Simulation summary

WMo<sub>2</sub>S<sub>4</sub>Se<sub>2</sub> (space group Cm, no. 8), [010] axis strained uniaxially by +1.5% by GFN1-xTB (tight binding) => directionally averaged hole effective mass (harmonic mean) 1.200 m_0
FeCoPtNi (space group Pmmm, no. 47) by LDA => total magnetic moment per atom 1.38 μ_B/atom; vs experiment: Fe0.25Co0.25Ni0.25Pt0.25 (alloy, Fm-3m): saturation moment per atom 1.456 μB (50 K, isothermal magnetization curve)
Li2TeO3 (space group Cc), -1% biaxial strain in the (100) plane by PBE0@PBE => theoretical bandgap 4.64 eV
Li<sub>2</sub>TaNbO<sub>6</sub> (space group R3, no. 146), under an applied pressure of 12 GPa by HSE06@PBE => theoretical bandgap 5.88 eV